First-principles data

| Compound | Symmetry | observed | Method | Volume [Å³ per atom] |
|---|---|---|---|---|
| Cu3Sn | P63/mmc | Cu3Sn (Cmcm): volume = 14.29 Å³/atom (293 K, diffraction) | r2SCAN | 14 |
| CaCd3O4 | Cmmm, #65 | - | HSE06 | 13 |
| Sn2Sb2Te5 | P-3m1, #164 | - | r²SCAN+rVV10 | 32 |
| TaCuGa | Cmcm, #63 | - | r2SCAN | 14 |